First-principles data

Compound & Space group & Functional & Remark & Volume per atom [A^3/atom] & lab value \\
\hline
Mg$_{2}$Cd$_{2}$HgTe$_{2}$Se$_{3}$ & P1 & r2SCAN & - & 30.5 & - \\
Co$_{2}$GaSn & P4/mmm & SevenNet-0 (machine-learned potential) & doubtful: it relaxed to a cell whose proportions differ from the given one's by over 8% & 14.0 & - \\
AuPdSn2 & P-3m1 & PBE & - & 22.0 & - \\
In2GaAlN4 & Pm & GFN1-xTB (tight binding) & - & 14.7 & - \\
Y$_{6}$GaC$_{2}$Pb & P4/mmm & LDA & - & 21.9 & - \\
InGa$_{5}$Te$_{6}$ & Cm & PET-OMat-S+D3(BJ) (machine-learned potential) & - & 30.7 & - \\
Hf$_{2}$MnAs$_{2}$ & Cm & PBEsol & - & 17.1 & - \\
TiNbO4 & F222 & MACE-MPA-0 (machine-learned potential) & - & 12.5 & - \\
KHgAs & P63/mmc & PET-MAD-S 1.6 (machine-learned potential) & - & 29.7 & volume = 29.24 Å³/atom (diffraction) \\
Hf$_{3}$Zr$_{3}$C$_{5}$N & P31m & PBEsol & - & 12.3 & - \\
Cu$_{3}$In$_{2}$AlO$_{6}$ & C2/m & PBE & - & 12.8 & - \\
MgHgCd$_{2}$Te$_{4}$ & I$\bar{4}$ & MACE-MPA-0 (machine-learned potential) & - & 36.4 & - \\
IrRhPt2O8 & Pmmm & MACE-MPA-0 (machine-learned potential) & - & 11.2 & - \\
ordered CdTe$_{0.75}$S$_{0.25}$ & P$\bar{4}$3m & PBE & - & 34.0 & - \\
FeNiB & Fmmm & MACE-MPA-0 (machine-learned potential) & - & 8.9 & - \\
ordered In$_{0.5}$Ga$_{1.5}$O$_{3}$ & R3 & SevenNet-l3i5 (machine-learned potential) & - & 10.8 & - \\